Calculated properties

Task: estimate the HSE06@PBE result for TeSe11 [C2] (+1.2% biaxial strain in the (001) plane).
Answer: theoretical minimum direct energy gap 1.051 eV

Q: What does DFT-PBEsol give for WCo$_2$Al intermetallic [#225] (AFM, alternating (111) planes)?
A: The magnetic moment is 0.00 μB per atom.

Q: What does GFN1-xTB (tight binding) give for a 2D sheet of ZrPtS$_4$ (zirconium platinum sulfide) (uniaxial Δa/a$_0$ = +1.6%, with a the shortest lattice vector)?
A: The ΔE vs. the undeformed cell is 1.611 meV atom⁻¹ and the 2D uniaxial stress σ (positive in tension) is 0.861 N/m.

Q: What does DFT-PBEsol give for As$_5$In$_8$P$_3$ [#6] (Pm site ordering, fraction of unlike pairs = 33%)?
A: The E$_f$ is -0.20 eV atom⁻¹.

Q: What does PW91 give for AsFeSY [#129] (AFM, alternating (110) planes)?
A: The magnetic moment is 0.00 μB per atom.

Q: What does DFT-HSE06 give for anatase TiO2 [I41/amd]?
A: The theoretical energy gap is 3.65 eV.
In the lab, it shows a band gap of 3.18 eV (anatase).

Q: What does DFT-PBEsol give for Mo$_2$Ga$_5$ intermetallic [#127]?
A: The volume per atom is 15.8 Å3/atom.

Q: What does PET-OMat-S (machine-learned potential) give for LaGa$_2$ intermetallic [#191]?
A: The E$_f$ is -0.70 eV atom⁻¹.
Measurements on LaGa2 (P6/mmm) find a formation enthalpy of -207 kJ/mol (298.15 K, liquid gallium solution calorimetry).

Q: What does SevenNet-0 (machine-learned potential) give for Co$_2$GePt$_2$Si$_3$ [#6]?
A: The volume per atom is 13.9 Å3/atom.

Q: What does PET-OMAD-S (machine-learned potential) give for HfTi$_3$N$_2$ (hafnium titanium nitride) [#38] ((010) plane strained biaxially by -0.5%)?
A: The volume per atom is 12.7 Å3/atom.

Q: What does PET-MAD-S 1.6 (machine-learned potential) give for WMo$_2$N$_3$ (tungsten molybdenum nitride) [#12]?
A: The isotropic shear modulus μ (Hill approximation) is 174.4 GPa and the modulus of elasticity (Hill average) is 440.8 GPa.

Q: What does Stillinger-Weber (force field) give for Hg$_4$S$_2$SeTe [#1] (P1 site ordering, fraction of unlike pairs = 58%)?
A: The bulk modulus is 56 GPa.